Task: estimate the WC result for Mo (space group Im-3m).
Answer: atomic volume 15.5 Å³/atom
In experiments on Mo (Im-3m), the volume is 15.58 Å³/atom (diffraction).

Task: estimate the EAM (force field) result for Pt4Ti (space group R-3m).
Answer: single-crystal elastic constant C44 41.87 GPa, frequency of the highest optical mode at Γ in the computed cell 243.6 1/cm, Voigt-Reuss-Hill Poisson ratio ν_VRH 0.396, speed of sound (longitudinal, polycrystalline) 3.993 km/s, aggregate shear-wave velocity VS 1.654 km/s and Debye characteristic temperature from elastic data 223.9 K

Task: estimate the PET-OMat-S (machine-learned potential) result for AsLaPd2Sb (space group P4/nmm).
Answer: atomic volume 21.6 Å³/atom

Task: estimate the HSE result for CdSbP (space group R3m).
Answer: mean density of states in a window of roughly ±0.4 eV centred on EF 0.324 states/eV per atom

Task: estimate the WC result for AuCuCoSn (space group Pmmm).
Answer: mean density of states in a window of roughly ±0.4 eV centred on EF 0.632 states/eV per atom

Q: What does r²SCAN give for NbVRu4Zn2 (space group P4/mmm) (1 + 1 superlattice)?
A: The atomic volume is 14.0 Å³/atom.

Q: What does GGA-PBEsol give for Mn2Co4SiGe (space group P4/mmm) (1 + 1 superlattice)?
A: The atomic volume is 11.0 Å³/atom.

Q: What does PET-OMat-S (machine-learned potential) give for C3Nb2Ta2 (space group R-3m) (periodic 2/2 multilayer)?
A: The formation energy per atom is -0.63 eV/atom.

Task: estimate the DFT-LDA result for FeO6RuSr2 (space group Fm-3m) (remark: doubtful: it includes the strain energy of another functional's geometry).
Answer: formation energy per atom -2.37 eV/atom

Q: What does SevenNet-0 (machine-learned potential) give for Cu3NiPd4 (space group P4/mmm) (remark: doubtful: it relaxed to a cell whose proportions differ from the given one's by over 8%)?
A: The atomic volume is 13.6 Å³/atom.

Task: estimate the optB86b-vdW result for MoWN4 (space group P-6m2) (2 + 2 superlattice).
Answer: atomic volume 9.5 Å³/atom

Q: What does rVV10 give for a 2D form of Ca2In2S5 (bilayer, parallel stacking, S over In)?
A: The conduction band minimum below the vacuum level is 5.23 eV.

Task: estimate the PET-MAD-S 1.6 (machine-learned potential) result for OsRuAl4 (space group P21/c) (2 + 2 superlattice).
Answer: atomic volume 13.9 Å³/atom

Task: estimate the HSE result for PbSeSnTe (space group Pm) (periodic 1/1 multilayer).
Answer: theoretical VBM–CBM gap 0.75 eV

Q: What does DFT-LDA give for NbSSe (space group R3m) (periodic 1/1 multilayer)?
A: The mean density of states in a window of roughly ±0.4 eV centred on EF is 0.555 states/eV per atom.

Q: What does GGA-PBEsol give for GeHfO4 (space group I41/amd)?
A: The hole effective mass (harmonic mean over directions) is 2.311 m_e.

Task: estimate the SevenNet-0 (machine-learned potential) result for B19 IrW (space group Pmma).
Answer: formation energy per atom -0.40 eV/atom

Task: estimate the GGA-PBEsol result for Ta2Co3Ru (space group R-3m).
Answer: atomic volume 12.9 Å³/atom

Q: What does HSE12s give for ordered Pd2AgZn0.5Hg0.5 (space group Pmmm) (periodic 3/3 multilayer)?
A: The mean density of states in a window of roughly ±0.4 eV centred on EF is 0.188 states/eV per atom.

Task: estimate the GGA-PBEsol result for AuFeNiPd3 (space group Pmmm) (periodic 1/1 multilayer).
Answer: mass density 12.55 g cm⁻³, average nearest-neighbor distance 2.613 Å, lattice parameter a 3.791 Å, length of lattice vector b 3.833 Å, cell parameter along the c axis 11.49 Å and average distance between Fe and its 12 nearest neighbours 2.686 Å

Task: estimate the HSE result for α-cristobalite O2Si.
Answer: hole effective mass (harmonic mean over directions) 1.654 m_e

Task: estimate the PET-OMAD-S (machine-learned potential) result for ordered ZnSe0.5S0.5 (space group P4/mmm) (periodic 1/1 multilayer).
Answer: atomic volume 17.1 Å³/atom

Q: What does GGA-PBEsol give for Al2Os (space group Pnma)?
A: The theoretical VBM–CBM gap is 0.00 eV.

Q: What does GGA-PBEsol give for AlLaSeTe (space group Pm) (periodic 1/1 multilayer)?
A: The conduction-band effective mass is 0.37 m_e.